Simulation summary

Formula, Space group, System, Functional, Remark, Result, experiment
Ga6Co5Mn, Immm, -, DFT-PBEsol, -, longitudinal wave speed cL in a polycrystal 5.165 km s⁻¹; transverse sound velocity vt of the polycrystalline aggregate 2.643 km s⁻¹; Debye characteristic temperature from elastic data 389.4 K, -
Ag3Au12Pd, P4/mmm, -, DFT-r2SCAN, -, a-axis length 4.116 Å; cell length c 16.33 Å, -
Cu4Hf3Si2, P-62m, "(10-10) surface plane, 10.8 Å thin film", DFT-r2SCAN, -, work function 3.48 eV, -
Sn2Au2Sb, Cmc21, "Si substituting for Sn (next to 3 Au and 1 Sb), substituted fraction x = 1/12", DFT-HSE06, doubtful: it includes the strain energy of another functional's geometry, substitution energy E_sub 0.50 eV, -
VCl3, P-31m, "neutral Cu interstitial, 24-atom cell", DFT (LDA), -, net spin magnetisation per cell 13 Bohr magnetons; maximum local spin moment 2.086 Bohr magnetons, -
Ag2CuNi4Co5, Cm, -, DFT-PBEsol, -, DOS within ~0.4 eV of EF 1.081 states/eV per atom; degree of spin polarisation around EF -66.17 %; maximum local spin moment 1.738 Bohr magnetons, -
SnV3O8, P2, "Bi substituting for vanadium (site 2 of 3), substituted fraction x = 1/6", DFT-PBEsol, -, substitution energy E_sub 3.59 eV, -
Co6TaSi6, P6/mmm, "(10-11) surface plane, 3.6 Å thin film", DFT-r2SCAN, -, work function 4.90 eV, -
NiCo8PdCu, Cm, -, DFT-r2SCAN, -, average volume per atom 11.3 Å3/atom, -
Ge2Bi2S5, P-3m1, "sheet, 1-layer", TPSS, -, ionisation energy 5.83 eV, -
Bi3InSe6, Cmc21, "(100) surface, 11.5 Å film", HSE12s, -, calculated bandgap 2.05 eV, "Bi1.5In0.5Se3 (alloy, R-3m): band gap = 0.6 eV (film, optical)"
Pt4NiCo3, I4/mmm, -, EAM (force field), -, Voigt–Reuss–Hill shear modulus 63.68 GPa; Hill-averaged Young's modulus 174.9 GPa; highest Γ-point phonon frequency of the simulation cell 245.4 cm⁻¹; mixing enthalpy with respect to P4/mmm CoPt and P4/mmm NiPt 0.707 meV per atom; Hill-averaged Poisson ratio 0.373; longitudinal wave speed cL in a polycrystal 4.373 km s⁻¹, -
Al3Ru6NbTi2, P-3m1, "neutral Nb-on-Ru antisite defect (next to 4 Al, 3 Nb and 1 Ti), supercell size: 36 atoms", DFT-r2SCAN, -, average outward relaxation of the first-neighbor shell around the defect 0.107 Å; largest displacement of a host atom 0.237 Å, -
enargite-type Cu3SbS4, -, "N substituting for S (site 2 of 3), substituted fraction x = 1/16", MS-PBEl, -, DOS within ~0.4 eV of EF 0.308 states/eV per atom, -
Al4CoFe2, I4/mmm, "Sn substituting for Al, substituted fraction x = 1/16", optPBE-vdW, "doubtful: the average over energy may be far from the value at the Fermi level itself, and can even change the other way", DOS within ~0.4 eV of EF 0.629 states/eV per atom, -
Ni3Co2Fe3, P3m1, -, DFT-r2SCAN, -, DOS within ~0.4 eV of EF 0.882 states/eV per atom; degree of spin polarisation around EF -69.84 %; maximum local spin moment 2.771 Bohr magnetons, -
orthorhombic perovskite CoNaF3, -, "(100) surface plane, 5.6 Å thin film", DFT-r2SCAN, not the ground state, specific surface energy 0.60 J/m², -
Pt4Ni5, -, "(100) film, about 8 Å thick ({110} on the underlying cubic axes), with Fe for the outermost Ni", HSEsol, "doubtful: the cells may be in different spin or electronic states, so their differences needn't come from the stated change", work function 4.21 eV, -
Ti7ZrC4, Pm, -, HISS, -, DOS within ~0.4 eV of EF 0.473 states/eV per atom, -
AgZnGaS3, Cm, "Hg substituting for Ag, 1 in 6", DFT-r2SCAN, -, a-axis length 13.02 Å; b 3.809 Å; cell length c 5.703 Å; mean dopant-site bond length (CN = 4) 2.702 Å; relative change in mean atomic volume 1.580 %, -
NiAs-type AlAs, P63/mmc, "Pb substituting for Al, substituted fraction x = 1/18", SCAN+rVV10, doubtful: it includes the strain energy of another functional's geometry, substitution energy E_sub 1.98 eV, -
YCo2Ge2, I4/mmm, -, DFT-PBEsol, -, formation energy -0.68 eV atom⁻¹, -
Hf2B3, Cmcm, "(100) surface plane, 6.9 Å thin film", DFT-HSE06, doubtful: it includes the strain energy of another functional's geometry, specific surface energy 3.75 J/m², -
tetragonal InAgS2, -, "Co substituting for In, substituted fraction x = 1/8", M11, doubtful, calculated largest Eg near the Fermi energy 5.748 eV, "undoped InAgS2 (tetragonal chalcopyrite, I-42d): band gap = 1.87 eV"
Cu2Au3, I4/mmm, "(110) surface plane, 6.0 Å thin film", WC, -, work function 4.91 eV, -
Al4As3Sb, Cm, -, DFT-HSE06, -, calculated largest Eg near the Fermi energy 1.787 eV; calculated energy gap between occupied and unoccupied states 1.787 eV, -
Ni5Pd, P-6m2, -, DFT-PBEsol, -, softest optical mode frequency at q = 0 (negative if unstable) 60.21 cm⁻¹, -
Pd2Te3, R-3m, "neutral Pd-on-Te antisite defect (3-fold site), palladium-rich, 35 atoms/cell", mBEEF, doubtful: it includes the strain energy of another functional's geometry, formation enthalpy -0.04 eV, -
Pt2YCa, P4/mmm, "(110) surface plane, 9.8 Å thin film", DFT-r2SCAN, -, work function 3.11 eV, -
Co3Ru3Mo2, P-6m2, "Nb substituting for Mo (site 2 of 2), substituted fraction x = 1/6", AM05, doubtful: it includes the strain energy of another functional's geometry, substitution energy E_sub -0.24 eV, -
Ba2SrS3, Immm, -, r2SCAN+D4, doubtful, electron effective mass m* 0.44 m0, -
CuErGe, P63mc, -, PBEsol+SOC, -, DOS within ~0.2 eV of EF 2.305 states/eV per atom; maximum local spin moment 2.437 Bohr magnetons; max. abs. orbital moment on a single atom 3.256 Bohr magnetons, -